Simulation summary

DFT (LDA) run on B27 titanium monosilicide, -2% uniaxial strain along [100] finished: cell parameter a = 6.279 Å, unit cell dimension b = 3.624 Å, lattice parameter c = 4.949 Å, theoretical density = 4.479 g/cm3, mean distance to the closest neighbouring atom = 2.456 Å, minimum first-shell distance around Ti = 2.528 Å [observed: TiSi (Pnma): a = 6.55, b = 3.64, c = 4.99 Å (published cell of synthetic TiSi, on the paper's own axes); unstrained TiSi (Pnma): density = 4.21 g/cm³ (X-ray)]
DFT-PBE run on 4H-germanium, -1.5% biaxial strain in the (0001) plane finished: cell parameter a = 4.012 Å, lattice parameter c = 13.42 Å, theoretical density = 5.158 g/cm3, mean distance to the closest neighbouring atom = 2.470 Å, minimum first-shell distance around Ge = 2.470 Å, largest Ge–ligand distance in the first coordination shell = 2.508 Å [observed: unstrained Ge (4-layer polytype, P63/mmc): a = 3.99, c = 13.107 Å (powder X-ray diffraction refinement); unstrained Ge (cubic, Fd-3m): density = 5.323 g/cm³ (298 K)]
DFT-PBEsol run on In2GeSiO7 in Cm finished: cell parameter a = 6.590 Å, unit cell dimension b = 8.767 Å, lattice parameter c = 4.846 Å, theoretical density = 5.365 g/cm3, mean distance to the closest neighbouring atom = 1.762 Å, conventional unit cell angle β = 102.0 °
DFT-PBEsol run on HZO in No. 115, +0.8% biaxial strain in the (110) plane finished: cell parameter a = 3.578 Å, lattice parameter c = 5.195 Å, theoretical density = 8.334 g/cm3, mean distance to the closest neighbouring atom = 2.066 Å, minimum first-shell distance around Hf = 2.061 Å, largest Hf–ligand distance in the first coordination shell = 2.061 Å
PBE+U run on GdAsO3 in No. 14 finished: cell parameter a = 4.540 Å, unit cell dimension b = 11.46 Å, lattice parameter c = 6.649 Å, conventional unit cell angle β = 121.1 °
rVV10 run on ZnIn2P2Br2 in No. 160 finished: cell parameter a = 4.101 Å, lattice parameter c = 82.32 Å, theoretical density = 4.293 g/cm3, mean distance to the closest neighbouring atom = 2.614 Å
DFT-PBE run on hafnium zirconium tantalum nitride HfZr2Ta3N6 in No. 25, +0.5% biaxial strain in the (010) plane finished: cell parameter a = 3.188 Å, unit cell dimension b = 4.483 Å, lattice parameter c = 9.609 Å, theoretical density = 11.95 g/cm3, mean distance to the closest neighbouring atom = 2.231 Å, minimum first-shell distance around Ta = 2.194 Å
DFT-PBEsol run on LuMnHg2 in P4/mmm finished: cell parameter a = 3.432 Å, lattice parameter c = 6.814 Å, theoretical density = 13.06 g/cm3, mean distance to the closest neighbouring atom = 2.916 Å, minimum first-shell distance around Mn = 2.863 Å, largest Mn–ligand distance in the first coordination shell = 2.863 Å
DFT-PBE run on lanthanum zinc titanium oxide La2ZnTi3O10 in No. 119, at 8 GPa finished: cell parameter a = 3.814 Å, lattice parameter c = 26.25 Å, theoretical density = 5.626 g/cm3, mean distance to the closest neighbouring atom = 1.965 Å, minimum first-shell distance around La = 2.481 Å, largest La–ligand distance in the first coordination shell = 2.874 Å
DFT-PBEsol run on bismuth gold copper sulfide Bi2AuCuS4 in No. 6, -0.75% biaxial strain in the (001) plane finished: cell parameter a = 6.337 Å, unit cell dimension b = 3.971 Å, lattice parameter c = 7.045 Å, theoretical density = 7.556 g/cm3, mean distance to the closest neighbouring atom = 2.448 Å, minimum first-shell distance around Bi = 2.735 Å
DFT-PBEsol run on indium gallium phosphide In3GaP4 in No. 47, at 3 GPa finished: cell parameter a = 3.745 Å, unit cell dimension b = 3.768 Å, lattice parameter c = 10.76 Å, theoretical density = 5.884 g/cm3, mean distance to the closest neighbouring atom = 2.676 Å, minimum first-shell distance around P = 2.575 Å
DFT-PBEsol run on TiNiSi2 in P4/mmm finished: cell parameter a = 3.771 Å, lattice parameter c = 3.496 Å, theoretical density = 5.436 g/cm3, mean distance to the closest neighbouring atom = 2.571 Å
DFT (LDA) run on mercury zinc sulfide HgZnS2 in No. 156, -1% biaxial strain in the (0001) plane finished: cell parameter a = 3.867 Å, lattice parameter c = 32.92 Å, theoretical density = 6.427 g/cm3, mean distance to the closest neighbouring atom = 2.363 Å, minimum first-shell distance around Hg = 2.453 Å, largest Hg–ligand distance in the first coordination shell = 2.502 Å
PBE+D3(BJ) run on ZrMoSe2Te2 in No. 8, +2% uniaxial strain along [001] finished: cell parameter a = 14.28 Å, unit cell dimension b = 3.207 Å, lattice parameter c = 6.463 Å, theoretical density = 6.904 g/cm3, mean distance to the closest neighbouring atom = 2.657 Å, minimum first-shell distance around Se = 2.526 Å
DFT-PBE run on intermetallic Mn3Co3Ni4 in No. 99 finished: cell parameter a = 2.475 Å, lattice parameter c = 17.93 Å, theoretical density = 8.719 g/cm3, mean distance to the closest neighbouring atom = 2.471 Å
DFT-PBE run on Ga2Al3As5 in I-4m2, -0.8% biaxial strain in the (001) plane finished: cell parameter a = 4.031 Å, lattice parameter c = 28.83 Å, theoretical density = 4.218 g/cm3, mean distance to the closest neighbouring atom = 2.476 Å, minimum first-shell distance around Ga = 2.483 Å, largest Ga–ligand distance in the first coordination shell = 2.483 Å